At the DFT-PBEsol level, CaCrMoO6 (Cm, #8) shows a volume of 14.7 Å³ per atom. According to DFT-PBEsol, a neutral missing Ag atom (v_{Ag}) in Ag2AlY3 (P-3m1, #164) (36-site supercell) has a density of states within about 0.4 eV of the Fermi level of 0.833 states/eV per atom. At the DFT (r2SCAN) level, a Nb-on-vanadium substitution (Nb_{V}) in Cr3Si-type PtV3 (on 1 of 24 sublattice sites) shows a lattice constant a of 4.802 Å, a mean distance from the doped site to its 14 nearest neighbours of 2.828 Å and a change in volume per atom of 1.184 %. According to DFT-PBEsol, a Sn-on-Al substitution (Sn_{Al}) (site 3 of 3) in Al6As5Sb (P-4m2, #115) (on 1 of 12 sublattice sites) has a theoretical widest gap near the Fermi level of 0.739 eV and a theoretical gap between filled and empty levels of 0.000 eV. At the r2SCAN+D3(BJ) level, an I-on-S substitution (I_{S}) (site 4 of 4) in 6R-S2Ta (R3m, #160) (on 1 of 16 sublattice sites) shows a substitution energy of 1.23 eV. At the hybrid DFT (HSE06) level, CF2N2Sr2 (11-20) (P-3m1, #164) (film thickness 10.0 Å) shows an ionization potential of 4.63 eV. At the WC level, ordered Na0.8Li0.2I (Immm, #71) (remark: doubtful: it includes the strain energy of another functional's geometry) shows a formation energy of -1.50 eV per atom. According to N12, an As-on-Te substitution (As_{Te}) (next to 6 Li and 3 Na) in LiNaTe (P-62m, #189) (on 1 of 9 sublattice sites) (remark: doubtful) has a net spin moment of the cell of 0.251 μB and a largest spin moment on one atom of 0.041 μB. At the DFT (r2SCAN) level, a Zr-on-Y substitution (Zr_{Y}) in FeSiY (P4/nmm, #129) (on 1 of 8 sublattice sites) shows a substitution energy of -0.09 eV. At the optB88-vdW level, a K-on-Ba substitution (K_{Ba}) (site 1 of 3) in Ba5Sb4 (P21/c, #14) (on 1 of 20 sublattice sites) (remark: doubtful: it includes the strain energy of another functional's geometry) shows a substitution energy of 1.08 eV. In the lab, Bi2OS2 (P4/nmm) shows an optical gap of 0.99 eV (from a Tauc plot that assumes a direct transition, at an unstated temperature, by diffuse reflectance, on a powder). According to HSE06+D3, Sb substituting for Bi (4-fold site) in Bi2OS2 (P4/nmm) (25% Sb) (remark: doubtful: differences from other cells or methods may come from unequal k-meshes, smearings or other settings) has a theoretical widest gap near the Fermi level of 0.919 eV and a theoretical gap between filled and empty levels of 0.919 eV. At the DFT-PBEsol level, AcCsS2 (11-20) (R3m, #160) (film thickness 8.8 Å) shows an ionization potential of 4.08 eV. According to DFT-PBEsol, GaMg6Zn (C2/m, #12) has a density of states within about 0.4 eV of the Fermi level of 0.395 states/eV per atom. According to DFT (r2SCAN), Al5Co2Ta (100) (I4/mmm, #139) (film thickness 9.7 Å) has a mean distance to the nearest neighbour of 2.469 Å, a distance between the film's outermost nuclei of 7.916 Å and a shortest distance between two atoms of 2.361 Å. According to DFT-PBEsol, Ag3CuZn12 (P4/mmm, #123) has a density of states within about 0.4 eV of the Fermi level of 0.276 states/eV per atom. At the DFT-PBEsol level, neutral interstitial As (As_{i}) in As4Pa3 (I-43d, #220) (supercell of 28 atoms, under arsenic-rich conditions) shows a formation energy of 2.18 eV. According to r2SCAN+SOC, a neutral Hf vacancy (site 6 of 6) in Hf6TiC5N2 (Cm) (42-atom cell) has a density of states within about 0.4 eV of the Fermi level of 0.155 states/eV per atom. At the MS1 level, Co5FeZn2 (I4/mmm, #139) shows a density of states within about 0.2 eV of the Fermi level of 0.403 states/eV per atom, a spin polarisation near the Fermi level of -19.47 % and a largest spin moment on one atom of 2.770 μB. According to r2SCAN+SOC, a neutral missing Nb atom (v_{Nb}) (site 2 of 2) in Nb3Ta10 (P-1, #2) (26-site supercell) has a density of states within about 0.4 eV of the Fermi level of 1.247 states/eV per atom. At the r2SCAN+D3(BJ) level, Ag2RhCl6 (R-3) shows a density of states within about 0.2 eV of the Fermi level of 1.147 states/eV per atom. According to DFT-PBEsol, Al2SiZr (100) (I4/mmm, #139) (film thickness 3.8 Å) has a density of states within about 0.2 eV of the Fermi level of 0.962 states/eV per atom. According to DFT (r2SCAN), substitutional Ru (Ru_{Au}) in Au (on 1 of 27 sublattice sites) has a lattice constant a of 4.112 Å, a mean distance from the doped site to its 12 nearest neighbours of 2.877 Å and a change in volume per atom of -0.779 %. At the hybrid DFT (HSE06) level, a neutral Li interstitial (Li_{i}) in As3B5PSb (R3m, #160) (40-site supercell) shows a theoretical widest gap near the Fermi level of 1.228 eV and a theoretical gap between filled and empty levels of 0.000 eV. At the BEEF-vdW level, a neutral missing Cu atom (v_{Cu}) (site 2 of 3) in ordered SrCu2As0.5Sb1.5 (P-4m2, #115) (30-site supercell) shows a density of states within about 0.4 eV of the Fermi level of 0.343 states/eV per atom.